First-principles data

crystal	symmetry	case	method	conduction-band effective mass [m_0]	experiment
BrHg2I	I4mm, tetragonal	+1% biaxial strain in the (110) plane	DFT (LDA)	0.23	-
Cl6CsKTe	F-43m, cubic	-	DFT-PBE	0.67	-
thortveitite-type scandium pyrosilicate	-	+3% biaxial strain in the (001) plane, other dimensions held	DFT (LDA)	2.13	-
SiO2	Cc	-4.5% uniaxial strain along [100], other dimensions held	DFT-PBEsol	0.55	SiO2 (amorphous): electron mass = 0.5 m_e (film, tunnelling effective mass, thermally grown thin oxide, Fowler-Nordheim tunnelling)
zinc-blende CdSe	F-43m	+1% biaxial strain in the (001) plane	r²SCAN+rVV10	0.09	CdSe (F-43m): electron mass = 0.119 m_e (film, doped, 10.5 nm, 4.2 K, cyclotron resonance)
GeHfO8Si2	Pmm2, orthorhombic	-	rVV10	0.40	-
CrO6RbV	Imma, orthorhombic	-	DFT-r2SCAN	0.50	-
Ca2H3PO6	P-62m	+1.2% uniaxial strain along [0001]	DFT-PBEsol	0.49	-
B3 zinc monoxide	-	+3% biaxial strain in the (111) plane, other dimensions held	DFT-r2SCAN	0.17	unstrained ZnO (P63mc): electron mass = 0.24 m_e (298 K)
Sc2GaAlN4	R3m	at 9 GPa	DFT-PBE	0.38	-
ZnBi2SiO6	R3	-	DFT-PBEsol	0.58	-
KMgSb	P4/nmm	-4.5% biaxial strain in the (110) plane, other dimensions held	DFT-PBEsol	0.28	-